First-principles data

GdCoC2 in Cc by rMS-RPBEl => density of states within about 0.2 eV of the Fermi energy 0.265 states/eV per atom, spin polarization P close to the Fermi level 22.21 %, maximum site-projected spin moment 6.840 Bohr magnetons
Ag2CuSn in P3m1 by r2SCAN => density of states within about 0.2 eV of the Fermi energy 0.340 states/eV per atom
Ni, (110)-plane biaxial strain: +1.5%, cell clamped out of plane by PBEsol+SOC => density of states within about 0.2 eV of the Fermi energy 1.726 states/eV per atom, maximum site-projected spin moment 0.625 Bohr magnetons, magnitude of the largest atomic orbital magnetic moment 0.048 Bohr magnetons; vs experiment: unstrained Ni (fcc, Fm-3m): ordered moment = 0.6 μB (for Ni, 0 K, neutron diffraction)
USn in Pm-3m by HSE06 => density of states within about 0.2 eV of the Fermi energy 0.816 states/eV per atom, spin polarization P close to the Fermi level 49.45 %, maximum site-projected spin moment 2.807 Bohr magnetons
Ti2PtCuAl2 in P-6m2 by r2SCAN => density of states within about 0.2 eV of the Fermi energy 0.804 states/eV per atom
PtAg3 in Pm-3m, +1.2% shear deformation between [001] and [110] by HSE06 => density of states within about 0.2 eV of the Fermi energy 0.248 states/eV per atom, mean magnitude of the group velocity on the Fermi surface 11.47 10⁵ m/s
Ge7Si2C in R3m, at a pressure of 12 GPa by revTPSS => density of states within about 0.2 eV of the Fermi energy 0.106 states/eV per atom
Ag2AuAl in P4/mmm by HSE06 => density of states within about 0.2 eV of the Fermi energy 0.261 states/eV per atom, mean magnitude of the group velocity on the Fermi surface 11.32 10⁵ m/s
GdGa2 in P6/mmm by r2SCAN => density of states within about 0.2 eV of the Fermi energy 0.354 states/eV per atom, mean magnitude of the group velocity on the Fermi surface 6.486 10⁵ m/s, spin polarization P close to the Fermi level -6.71 %, maximum site-projected spin moment 6.873 Bohr magnetons
Y2Ga2Se in R-3m by LDA => density of states within about 0.2 eV of the Fermi energy 0.244 states/eV per atom
NbCoCu4 in F-43m, (001) plane strained biaxially by +3% by HSE06 (remark: doubtful: the average over energy may be far from the value at the Fermi level itself, and can even change the other way) => density of states within about 0.2 eV of the Fermi energy 0.169 states/eV per atom
LiHf2Cl6 in P-31m, at a pressure of 2 GPa by WC+SOC => density of states within about 0.2 eV of the Fermi energy 0.753 states/eV per atom
Hf3Pt in Pm-3n by optB88-vdW => density of states within about 0.2 eV of the Fermi energy 1.118 states/eV per atom
Cr3Ge in Fm-3m by r2SCAN-L => density of states within about 0.2 eV of the Fermi energy 0.657 states/eV per atom, mean magnitude of the group velocity on the Fermi surface 2.352 10⁵ m/s, spin polarization P close to the Fermi level -92.28 %, maximum site-projected spin moment 1.755 Bohr magnetons
L10 CoPt in P4/mmm, +4.5% biaxial strain in the (001) plane, other dimensions held by OFR2 => density of states within about 0.2 eV of the Fermi energy 1.057 states/eV per atom, mean magnitude of the group velocity on the Fermi surface 3.571 10⁵ m/s, spin polarization P close to the Fermi level -65.48 %, maximum site-projected spin moment 2.063 Bohr magnetons, strain energy E_s 80.00 meV/atom, ⟨σ_∥⟩ (tension positive) 19.72 GPa; vs experiment: CoPt (P4/mmm): ordered moment = 1.7 μB (for Co, on a powder)
Mo2FeGaN in P4/mmm, in the Cr2FeGaN lattice by HSE06 => density of states within about 0.2 eV of the Fermi energy 0.422 states/eV per atom, spin polarization P close to the Fermi level -22.88 %, maximum site-projected spin moment 2.827 Bohr magnetons
Mn3N2 in I4/mmm, -3% axial strain in the [001] direction by PBEsol (remark: not the ground state) => density of states within about 0.2 eV of the Fermi energy 0.971 states/eV per atom, spin polarization P close to the Fermi level -7.42 %, maximum site-projected spin moment 2.328 Bohr magnetons, uniaxial stress (+ tensile, − compressive) -0.749 GPa; vs experiment: unstrained Mn3N2 (I4/mmm): ordered moment = 3.4 μB (for Mn, 11 K, neutron powder diffraction)
ZrTi2C3 in Immm by r2SCAN => density of states within about 0.2 eV of the Fermi energy 0.133 states/eV per atom
Si5C3 in P-4m2 by TM (remark: doubtful: the k-mesh, or the interpolation on it, may be too coarse) => density of states within about 0.2 eV of the Fermi energy 0.239 states/eV per atom
ScSb in P6_3/mmc, initial structure: wurtzite by HSE06 => density of states within about 0.2 eV of the Fermi energy 0.070 states/eV per atom, isotropic shear modulus μ (Hill approximation) 12.69 GPa, E_Hill 35.28 GPa, relative energy (rocksalt phase = 0) 227.0 meV/atom, Poisson's ratio (Hill) 0.390
BaMn2In2 in I4/mmm by PBEsol+SOC => density of states within about 0.2 eV of the Fermi energy 1.075 states/eV per atom, maximum site-projected spin moment 3.724 Bohr magnetons, magnitude of the largest atomic orbital magnetic moment 0.003 Bohr magnetons
Sc2FeAlC in P4/mmm, at 12 GPa by MVS => density of states within about 0.2 eV of the Fermi energy 0.452 states/eV per atom
FeMgSe in P-3m1 by SOGGA => density of states within about 0.2 eV of the Fermi energy 0.636 states/eV per atom, spin polarization P close to the Fermi level -59.07 %, maximum site-projected spin moment 2.310 Bohr magnetons
NbMnNiAl in F-43m, in the NbMnIrAl lattice by r2SCAN => density of states within about 0.2 eV of the Fermi energy 1.226 states/eV per atom, mean magnitude of the group velocity on the Fermi surface 1.977 10⁵ m/s, spin polarization P close to the Fermi level -57.24 %, isotropic shear modulus μ (Hill approximation) 43.65 GPa, E_Hill 115.5 GPa, c11 130.4 GPa
RuNi4Al5 in P3m1, at 2 GPa by PBEsol => density of states within about 0.2 eV of the Fermi energy 0.667 states/eV per atom
HfTa2Se4 in C2/m, on the lattice of TiTa2Se4 by r2SCAN => density of states within about 0.2 eV of the Fermi energy 0.450 states/eV per atom
ε1-Cu3Ge in Pmmn by optB88-vdW => density of states within about 0.2 eV of the Fermi energy 0.267 states/eV per atom
CrFePt6 in P4/mmm by vdW-DF-cx => density of states within about 0.2 eV of the Fermi energy 1.237 states/eV per atom, spin polarization P close to the Fermi level 33.49 %, maximum site-projected spin moment 3.270 Bohr magnetons
Ir3Pt2Ag in Cm by PBEsol => density of states within about 0.2 eV of the Fermi energy 1.157 states/eV per atom
Ag2Sn3 in P6_3/mmc by PBEsol => density of states within about 0.2 eV of the Fermi energy 0.446 states/eV per atom
Ta3W2Mo3 in Pmmm, (001) plane strained biaxially by +1% by MN15-L => density of states within about 0.2 eV of the Fermi energy 0.498 states/eV per atom
CrVNbN3 in I4mm by HSE06 (remark: doubtful) => density of states within about 0.2 eV of the Fermi energy 0.234 states/eV per atom, spin polarization P close to the Fermi level 15.62 %, maximum site-projected spin moment 2.894 Bohr magnetons